First-principles data

We ran r2SCAN+rVV10 on orthorhombic Mg2ZnTe3 [Cmc21, no. 36] and found that its atomic volume is 31.6 Å^3/atom.
We ran DFT-r2SCAN on 2H-WS2 and found that its atomic volume is 19.1 Å^3/atom. In the lab, it shows a volume of 17.68 Å³/atom (diffraction).